PBE+U gives B2K2O7V2 (space group P-31c, No. 163) an E_form of -2.54 eV atom⁻¹. rSCAN predicts that Al2O6SrTi (space group R32, No. 155) has an E_form of -3.06 eV atom⁻¹. PBE predicts that Pb4SnTe6Zn (space group P-3m1, No. 164) has an E_form of -0.33 eV atom⁻¹. PBE gives Li3Ti2Zn3 (space group P4mm, No. 99) an E_form of 0.08 eV atom⁻¹. PW91 gives Cl3CsPb (space group Pnma, No. 62) an E_form of -1.76 eV atom⁻¹. PBEsol gives Al2MgO4 (space group I4/mmm, No. 139) an E_form of -2.00 eV atom⁻¹. Measurements on Al2MgO4 (Fd-3m) find a formation enthalpy of -2299 kJ/mol (298 K, NIST-JANAF thermochemical tables). r2SCAN predicts that SnPbZr2O6 (space group Pmm2) (remark: doubtful: it includes the strain energy of another functional's geometry) has an E_form of -2.70 eV atom⁻¹. PBEsol predicts that Al2Hg2Li (space group P4/nmm, No. 129) has an E_form of -0.03 eV atom⁻¹. PBEsol gives CoFePt2 (space group Fm-3m, No. 225) (remark: not the ground state) an E_form of 0.04 eV atom⁻¹. rev-vdW-DF2 gives SnCdSe2 (space group P4mm) an E_form of -0.25 eV atom⁻¹. MS2 predicts that TaVMoSi6 (space group P2) (remark: doubtful: it includes the strain energy of another functional's geometry) has an E_form of -0.32 eV atom⁻¹. r2SCAN+rVV10 predicts that SSeTi (space group P-3m1, No. 164) (remark: doubtful: it includes the strain energy of another functional's geometry) has an E_form of -1.42 eV atom⁻¹.